Crystal, Space group, Theory, Average volume per atom [A^3/atom], experiment
Rb4NpI7, C2/m, r2SCAN+U, 56.6, -
rhombohedral Dy3CeCs3Se8, "R-3m, no. 166", r2SCAN+rVV10, 33.8, -
tetragonal Sn3PtPd4La2, "P-4m2, no. 115", DFT-r2SCAN, 21.9, -
rhombohedral SrRb4Br6, "R-3c, no. 167", r2SCAN+rVV10, 37.8, -
CsCuMnBr6, P1, r2SCAN+U+rVV10, 29.9, -
trigonal MoMgNaF6, "P-31c, no. 163", r2SCAN+U, 13.1, -
rhombohedral RbAlSe2O7, "R-3m, no. 166", DFT-r2SCAN, 15.2, -
hcp In, P63/mmc, DFT-r2SCAN, 26.4, In (I4/mmm): volume 25.49 Å³/atom (diffraction)
orthorhombic YLi2Cl5, "Cmcm, no. 63", r2SCAN+rVV10, 24.8, -
Mg5Ga4Al, P4/mmm, DFT-r2SCAN, 18.5, -
triclinic PdSCl2, "P-1, no. 2", r2SCAN+rVV10, 22.2, -
FrBrCl2, R-3m, r2SCAN+rVV10, 33.1, -
monoclinic Ni19Gd3B10, "C2/m, no. 12", DFT-r2SCAN, 10.2, -
monoclinic C4H8Cl4O2Re, "C2/c, no. 15", r2SCAN+rVV10, 12.6, "volume 13.38 Å³/atom (193 K, diffraction)"
orthorhombic Ba5GeSb2, "Pnma, no. 62", r2SCAN+rVV10, 40.6, -
orthorhombic Sn3Au2Ca3, "Cmcm, no. 63", DFT-r2SCAN, 25.6, -
monoclinic WBaF6, "C2/m, no. 12", r2SCAN+U, 15.6, -
orthorhombic Nb2Ta3Ti, "Cmmm, no. 65", DFT-r2SCAN, 17.9, -
Sc3AgAu2, P-3m1, DFT-r2SCAN, 19.5, -
orthorhombic PtY, "Cmcm, no. 63", DFT-r2SCAN, 22.1, -
Sc3Rh2Si3, Cmcm, DFT-r2SCAN, 16.7, -
monoclinic HfCs2Br4Cl2, "C2/m, no. 12", r2SCAN+rVV10, 32.9, -
cubic AlRhSc4, "F-43m, no. 216", DFT-r2SCAN, 20.8, -
monoclinic BiLa6Sb3Te2, "C2/m, no. 12", r2SCAN+rVV10, 34.7, -